Computed values

formula  space group  system  measured  theory  result
wurtzite SiGe  P63mc  -  -  PBE  ΔE_f 0.05 eV per atom
Ta2B  I4/mcm, tetragonal  -  volume = 13.56 Å³/atom (diffraction)  PBEsol  volume per atom 13.4 Å^3/atom
Na3As-type Li3P  -  -0.5% biaxial strain in the (11-20) plane  -  PBE  strain component in the direction normal to (11-20) 0.139 %
WMo3O12  Pm  -  -  HSEsol  theoretical E_g 2.59 eV